First-principles data

In experiments on AlB2 (P6/mmm), the Young's modulus is 500 GPa (single crystal, platelets, tensile, in platelet plane). Calculations on hexagonal AlB2 (P6/mmm) with PET-OMAD-S (machine-learned potential) yield a Hill shear modulus of 104.8 GPa, a polycrystalline Young's modulus (Hill) of 264.5 GPa, an elastic constant C11 of 564.4 GPa, an elastic constant C12 of 97.28 GPa, an elastic constant C13 of -0.44 GPa and an elastic constant C33 of 394.0 GPa.

Calculations on Hg4SSeTe2 (I-42m) with Stillinger-Weber (force field) yield a Hill shear modulus of 16.59 GPa, a polycrystalline Young's modulus (Hill) of 44.73 GPa, an elastic constant C11 of 65.14 GPa, an elastic constant C12 of 39.33 GPa, an elastic constant C13 of 41.51 GPa and an elastic constant C33 of 66.61 GPa.

Calculations on tetragonal Zr2TiSn (P4/mmm) with SevenNet-l3i5 (machine-learned potential) yield a Hill shear modulus of 25.80 GPa, a polycrystalline Young's modulus (Hill) of 71.68 GPa, an elastic constant C11 of 129.2 GPa, an elastic constant C12 of 89.45 GPa, an elastic constant C13 of 99.23 GPa and an elastic constant C33 of 140.0 GPa.

Measurements on MgSiO3 (Pbca) find a Poisson's ratio of 0.215 (295 K, Voigt-Reuss-Hill average of measured elastic constants) and a Debye temperature of 732 K (single crystal, from elastic constants, mean sound speed from measured single-crystal elastic constants). Measurements on MgSiO3 (bridgmanite, Pnma) find a transverse speed of sound of 6.69 km/s. Measurements on MgSiO3 (perovskite, Pnma) find a shear modulus of 175 GPa (298 K) and a longitudinal speed of sound of 10.94 km/s (298 K). Measurements on MgSiO3 (phase not stated) find a Young's modulus of 90 GPa (ceramic). Calculations on MgSiO3 (C2/m) with rigid-ion Morse (force field) yield a Hill shear modulus of 81.19 GPa, a polycrystalline Young's modulus (Hill) of 205.2 GPa, a ν (Hill average) of 0.264, a vL (polycrystal) of 8.778 km/s, a polycrystalline transverse sound velocity of 4.972 km/s and a Debye temperature from elastic wave velocities of 760.2 K.

With PET-OMat-S+D3(BJ) (machine-learned potential), we obtain for orthorhombic Ba4SeSH4 (Cmmm) a Hill shear modulus of 15.52 GPa, a polycrystalline Young's modulus (Hill) of 40.66 GPa, a highest Γ-point phonon frequency of the simulation cell of 904.1 cm-1, an energy of mixing ΔE_mix (reference states: Ba2SeH2 and Ba2SH2, both in space group I4/mmm) of 3.622 meV per atom, a ν (Hill average) of 0.310 and a vL (polycrystal) of 3.442 km/s.

With PET-OMAD-S (machine-learned potential), we obtain for hexagonal ordered W0.25Mo0.75C (P-6m2) a Hill shear modulus of 221.7 GPa, a polycrystalline Young's modulus (Hill) of 544.4 GPa, an elastic constant C11 of 578.6 GPa, an elastic constant C12 of 173.6 GPa, an elastic constant C13 of 187.0 GPa and an elastic constant C33 of 778.6 GPa.

Calculations on monoclinic Ta3Ag2Au (C2/m) with PET-OMat-S (machine-learned potential) yield a Hill shear modulus of 55.21 GPa, a polycrystalline Young's modulus (Hill) of 149.1 GPa, a highest Γ-point phonon frequency of the simulation cell of 165.1 cm-1, an energy of mixing ΔE_mix (reference states: TaAu and TaAg, both in space group P4/mmm) of -10.07 meV per atom, a ν (Hill average) of 0.351 and a vL (polycrystal) of 3.996 km/s.

With rigid-ion Morse (force field), we obtain for tetragonal TiSiO4 (I-4m2) a Hill shear modulus of 89.11 GPa, a polycrystalline Young's modulus (Hill) of 236.1 GPa, an elastic constant C11 of 341.0 GPa, an elastic constant C12 of 209.0 GPa, an elastic constant C13 of 183.8 GPa and an elastic constant C33 of 239.5 GPa.